Computed values

Within PBE, delafossite CuRhO2 is found to have a mean atomic volume of 12.1 Å³/atom. Measurements on it find a volume of 11.71 Å³/atom (diffraction).
Within PBE, MnCoTe2S2 in Pm (+1.2% equibiaxial strain in (001)) (remark: doubtful) is found to have a mean atomic volume of 19.1 Å³/atom.